Calculated properties

* Mg4GeTe3S2 [Cm], on the lattice of Mg4GeSe3S2: DFT (LDA) calculated direct gap Eg,dir 0.789 eV
* ZnSiN2 [I-42d]: DFT (LDA) calculated direct gap Eg,dir 3.400 eV
* hexagonal Mg2Ba2Sb2O [P63/mmc, no. 194]: TASK calculated direct gap Eg,dir 2.410 eV
* rhombohedral Ga2InBN4 [R3m, no. 160]: evGW0@r²SCAN calculated direct gap Eg,dir 2.018 eV
* wurtzite aluminum phosphide, (0001) plane strained biaxially by +1.6%: AM05 calculated direct gap Eg,dir 1.989 eV; vs expt.: unstrained AlP (zincblende, F-43m): smallest direct gap 3.62 eV (300 K, excitonic gap, photoluminescence)
* rhombohedral Sr2KO6I [R-3, no. 148], (11-20) plane strained biaxially by -0.75%: hybrid DFT (HSE06) calculated direct gap Eg,dir 5.107 eV
* rhombohedral ordered In0.4Al0.6P0.4Sb0.6 [R3m, no. 160], at 0.5 gigapascals: hybrid DFT (HSE06) calculated direct gap Eg,dir 0.491 eV
* tetragonal sodium monouranate [I4/mmm, no. 139]: HISS+SOC calculated direct gap Eg,dir 4.904 eV
* kesterite ZnAg2SiS4, +0.8% axial strain in the [110] direction: DFT (r2SCAN) calculated direct gap Eg,dir 2.276 eV; vs expt.: unstrained ZnAg2SiS4 (Pc): optical gap 3.28 eV (at an unstated temperature, by diffuse reflectance spectroscopy)
* rhombohedral tungsten disulfide, strained +6.75% in shear between [11-20] and [0001]: r²SCAN+D3(BJ)+SOC calculated direct gap Eg,dir 1.681 eV; vs expt.: unstrained WS2 (3R, R3m): smallest direct gap 2.06 eV (77 K, A exciton transition energy, exciton binding not added)
* orthorhombic AuCuRb2C4 [Pmmm, no. 47], at 1 gigapascals: hybrid DFT (HSE06) calculated direct gap Eg,dir 2.948 eV
* trigonal ordered Ga0.5Al0.5N [P3m1, no. 156]: DFT (LDA) calculated direct gap Eg,dir 2.895 eV
* NaRa2O6Br [Fm-3m], on the lattice of NaRa2O6I: DFT (LDA) calculated direct gap Eg,dir 0.534 eV
* monoclinic Ga2Na2O2SSe [Pm, no. 6], (001)-plane biaxial strain: +2%, cell clamped out of plane: HISS calculated direct gap Eg,dir 4.035 eV
* orthorhombic SrO4Br2 [Ccce, no. 68]: HSE06+D3 calculated direct gap Eg,dir 3.704 eV
* WOCl4 [I4], -0.5% biaxial strain in the (001) plane: rVV10 calculated direct gap Eg,dir 1.877 eV
* trigonal PtSrSO6 [P312, no. 149]: hybrid DFT (HSE06) calculated direct gap Eg,dir 4.028 eV
* tetragonal ordered K0.5Li0.5GaS2 [I-4, no. 82]: hybrid DFT (HSE06) calculated direct gap Eg,dir 3.740 eV
* orthorhombic scandium vanadate [Cmcm, no. 63]: r²SCAN+rVV10 calculated direct gap Eg,dir 3.460 eV; vs expt.: ScVO4 (I41/amd): optical gap 3.49 eV (77 K, lowest band of the luminescence excitation spectrum)
* monoclinic ZnC4H4S4 [C2, no. 5]: hybrid DFT (HSE06) calculated direct gap Eg,dir 3.291 eV
* rhombohedral PbCdF6 [R-3, no. 148]: TASK calculated direct gap Eg,dir 3.876 eV
* monoclinic AgBaAsSe3 [P21/m, no. 11]: r²SCAN+SOC calculated direct gap Eg,dir 0.484 eV
* Sn2TiO4 [P42/mbc]: hybrid DFT (HSE06) calculated direct gap Eg,dir 2.094 eV; vs expt.: optical gap 1.5 eV (roughly, the onset of the photovoltage, at an unstated temperature, by surface photovoltage spectroscopy, on a powder)
* orthorhombic ordered In0.2Ga0.4Al0.4As [Imm2, no. 44], same cell size and shape as InGa2Al2P5: hybrid DFT (HSE06) calculated direct gap Eg,dir 1.735 eV
* orthorhombic Ga2BP3 [Cmc21, no. 36], -0.75% axial strain in the [010] direction: MS0 calculated direct gap Eg,dir 2.147 eV
* cubic BiK2Cs [Fm-3m, no. 225]: HSEsol calculated direct gap Eg,dir 0.849 eV
* CdInAsS [R3m], -0.75% uniaxial strain along [0001]: hybrid DFT (HSE06) calculated direct gap Eg,dir 0.922 eV, E_strain 0.465 meV/atom, uniaxial stress (tension positive) -0.638 GPa
* AlB2PAs2 [Imm2], +2% uniaxial strain along [010], other dimensions held: GW (G₀W₀@PBE) calculated direct gap Eg,dir 1.839 eV
* cubic TiCa6S8 [Fm-3m, no. 225]: DD-RSH-CAM calculated direct gap Eg,dir 3.452 eV
* monoclinic AgSrO2 [C2/m, no. 12], -1.2% axial strain in the [001] direction: SOGGA11-X calculated direct gap Eg,dir 3.430 eV
* CH2N4 [P1], at 2 GPa: rVV10 calculated direct gap Eg,dir 4.997 eV
* monoclinic Mg2BN2Cl [C2/c, no. 15], same cell size and shape as Mg2BN2Br: B3LYP calculated direct gap Eg,dir 5.363 eV